Q: What does DFT-HSE06 give for a 2D slab of MoW$_3$Te$_8$ (remark: doubtful: the step to a band edge, which was taken from another method's bands, may not hold here)?
A: The calculated band gap is 1.70 eV.

Q: What does HSE06@PBE give for NaSnN (P6$_3$mc, No. 186)?
A: The calculated band gap is 1.71 eV.

Task: estimate the LDA (VWN) result for a 2D slab of Sn$_2$S$_3$Se (Cm, No. 8) (2 layers).
Answer: calculated band gap 0.86 eV

Task: estimate the DFT-PBE result for CuPtAl6 (P4/mmm).
Answer: calculated band gap 0.00 eV

Q: What does PBE+D3 give for a (11$\bar{2}$0)-oriented surface of CdMgSTe (P3m1, No. 156) (6.5 Å film)?
A: The calculated band gap is 2.27 eV.

Task: estimate the DFT-PBEsol result for a (010)-oriented surface of Ge$_3$STe$_2$ (Cm, No. 8) (8.1 Å film).
Answer: calculated band gap 0.71 eV

Q: What does DFT-PBEsol give for Ta$_3$V (Fm$\bar{3}$m, No. 225)?
A: The calculated band gap is 0.00 eV.

Task: estimate the PBE+D3 result for 2H-tin disulfide.
Answer: calculated band gap 1.33 eV
Measurements on it find a band gap of 2.14 eV (300 K, optical absorption).

Q: What does HSE06@PBE give for a (010)-oriented surface of SnSi$_5$ (Imm2, No. 44) (5.9 Å film, hydrogen-capped)?
A: The calculated band gap is 1.80 eV.

Q: What does DFT-HSE06 give for a sheet of In2Ga2Te3Se?
A: The calculated band gap is 2.36 eV.

Q: What does DFT (LDA) give for Al3GaP2As2 (Pm)?
A: The calculated band gap is 1.40 eV.

Task: estimate the HSE06@PBE result for a 2D slab of Bi$_2$Sb$_2$S$_3$Te$_3$ (Cm, No. 8) (1 layer).
Answer: calculated band gap 1.10 eV

Task: estimate the DFT-PBEsol result for a (11$\bar{2}$0)-oriented surface of Ce$_2$NAs (R$\bar{3}$m, No. 166) (3.8 Å film).
Answer: calculated band gap 0.00 eV

Q: What does PBE0@PBE give for hexagonal gallium nitride?
A: The calculated band gap is 3.85 eV.
Experiment gives GaN (P63mc) a band gap of 3.39 eV (bulk).

Task: estimate the r2SCAN+rVV10 result for Mo$_4$SSe$_7$ (Cm, No. 8).
Answer: calculated band gap 0.95 eV

Task: estimate the DFT-PBEsol result for the (11-20) surface of HfMoC (P3m1) (6.3 Å film).
Answer: calculated band gap 0.00 eV

Task: estimate the HSE06@PBE result for a (100)-oriented surface of monoclinic gallium(III) oxide (11.9 Å film).
Answer: calculated band gap 3.95 eV
Experimentally, bulk Ga2O3 (β, C2/m) has an optical gap of 4.7 eV (single crystal, (100) face, UV transmission).

Q: What does DFT-PBEsol give for BAlAsSb (P3m1, No. 156)?
A: The calculated band gap is 0.00 eV.

Q: What does r2SCAN+D3(BJ) give for a (001)-oriented surface of LiAlSi (P4/nmm, No. 129) (13.2 Å film)?
A: The calculated band gap is 0.00 eV.

Task: estimate the PBEsol0 result for Ba2ScNbO6 (P4/mmm).
Answer: calculated band gap 2.53 eV

Task: estimate the PBE0@PBE result for a (111)-oriented surface of cubic cadmium fluoride (19.0 Å film).
Answer: calculated band gap 5.79 eV
Experimentally, bulk CdF2 (Fm-3m) has a band gap of 7.8 eV (an indirect gap, at an unstated temperature).

Task: estimate the PW91 result for MgAg$_2$ (Cmcm, No. 63).
Answer: calculated band gap 0.00 eV

Q: What does PBE0 give for InGaSSe (R3m, No. 160)?
A: The calculated band gap is 2.10 eV.

Task: estimate the PBE0@PBE result for the (110) surface of rock-salt SrS (Fm-3m) (10.7 Å film).
Answer: calculated band gap 3.64 eV
In experiments on bulk SrS (rock salt, Fm-3m), the band gap is 4.3 eV (indirect).

Task: estimate the HSE06@PBE result for a 2D slab of W$_4$SSe$_7$ (Cm, No. 8) (2 layers).
Answer: calculated band gap 1.80 eV

Q: What does GLLB-SC give for CaF2 (Pnma)?
A: The calculated band gap is 13.45 eV.
Measurements on CaF2 (Fm-3m) find an optical gap of 11.11 eV (single crystal, synchrotron normal-incidence reflectance).

Task: estimate the GW (G0W0@PBE) result for InAlN2 (P3m1).
Answer: calculated band gap 1.67 eV
Experiment gives Al0.5In0.5N (alloy, wurtzite, P63mc) an optical gap of 2.56 eV (film, sputtered on sapphire, degenerate n-type 10^20-10^21 cm-3, Burstein-Moss shifted).

Task: estimate the DFT-PBE result for the (110) surface of ZrGeTe4 (Cmc21) (11.5 Å film).
Answer: calculated band gap 0.46 eV
Experiment gives ZrGeTe4 (Cmc21) an optical gap of 0.5 eV (roughly, an indirect gap, at room temperature, from a Tauc plot, on bulk flakes).

Task: estimate the GW (G0W0@PBE) result for MgZnSiGeO6 (R3).
Answer: calculated band gap 5.59 eV

Task: estimate the DFT-PBE result for a 2D slab of Hf$_2$TiS$_6$ (C2/m, No. 12) (2 layers).
Answer: calculated band gap 0.63 eV

Task: estimate the PBE0@PBE result for aluminum oxide (Al$_2$O$_3$) (R$\bar{3}$, No. 148).
Answer: calculated band gap 8.47 eV
Measurements on Al2O3 (phase not stated) find a band gap of 8.8 eV (approximate).

Q: What does rSCAN give for a (110)-oriented surface of ZrNbCN (P4/mmm, No. 123) (6.9 Å film)?
A: The calculated band gap is 0.00 eV.